Calculated properties

SrCa6 (space group R-3) was studied in HSE, where its heat of formation equals 0.0 eV atom⁻¹.
Within DFT-LDA, NbCo4Pt (space group F-43m) is found to have a heat of formation of -0.3 eV atom⁻¹.
Within HSE, BiGaNi₂O₆ (space group R3) is found to have a net magnetization of 0.2 μB/atom.
Al5GaN5As (space group P1) (-2.4% biaxial strain in the (001) plane) was studied in r2SCAN+D3(BJ)-ATM, where its directional harmonic mean hole mass ⟨1/mh*⟩⁻¹ equals 0.789 mₑ, its energy relative to the unstrained structure equals 13.73 meV/atom and its mean in-plane stress (negative in compression) equals -7.757 GPa.
Within vdW-DF-C09, IrNi₂Si₄V₂ (space group P3m1) (uniaxial strain ε = +2% along [0001]) is found to have a DOS within ~0.2 eV of EF of 0.573 states/eV per atom, a spin polarisation near the Fermi level of 39.48 % and a maximum local spin moment of 0.636 μ_B.
Measurements on Li3PO4 (Pnma) find a highest zone-centre phonon of 1153 cm⁻¹ (powder, infrared absorption). Li3PO4 (space group I-42m) was studied in PET-OMat-S (machine-learned potential) (remark: without LO-TO splitting), where its top zone-centre optical mode equals 964 cm⁻¹.
Within DD-RSH-CAM, CdGeNa₂O₄ (space group I4̄) is found to have a calculated direct band gap of 5.795 eV.
Within PET-OMat-S (machine-learned potential), Nb₂ScTa₆ (space group P3̄m1) (uniaxial strain ε = +1% along [112̄0]) is found to have an energy relative to the unstrained structure of 0.593 meV/atom and an applied uniaxial stress (σ > 0 for tension) of 1.022 GPa.
Bi₂Sb₆Sn₃ (space group R3m) was studied in SCAN, where its DOS within ~0.4 eV of EF equals 0.411 states/eV per atom.
Within r²SCAN, C₃Cu₂S₃ (space group P1̄) (at 3 GPa) is found to have a longest S bond length in the first coordination shell of 1.747 Å and a relative volume change of -5.496 %.
FK₃S (space group Pm3̄m) was studied in TM, where its calculated band gap equals 2.6 eV.
Within r²SCAN, Ge₉Sn (space group I4̄) is found to have an a-axis lattice constant of 9.111 Å, a unit cell dimension c of 5.767 Å, a mass per unit volume of 5.358 g/cc, an average nearest-neighbor distance of 2.477 Å, a min. Ge–1NN distance of 2.459 Å and a longest Ge bond length in the first coordination shell of 2.625 Å.
LaMnO₆Sb (space group P312) was studied in r2SCAN+rVV10, where its mean atomic volume equals 13 Å3/atom.
chromium diarsenide (space group Pnn2) (at 5 GPa) was studied in HSE, where its net magnetization equals 0.0 μB/atom.
Co₃RhRu₃ (space group R3m) was studied in GGA-PBEsol, where its a-axis lattice constant equals 2.602 Å, its unit cell dimension c equals 43.79 Å, its mass per unit volume equals 11.31 g/cc and its average nearest-neighbor distance equals 2.520 Å.
CaSrTe₄ (space group P4/nbm) was studied in r²SCAN, where its energy at which optical absorption first reaches 10 per micrometre equals 1.836 eV, its R at 589 nm equals 35.41 %, its real part of the complex refractive index at 589 nm equals 3.333, its real part of the complex refractive index at 193 nm equals 1.483 and its k (193 nm) equals 1.958.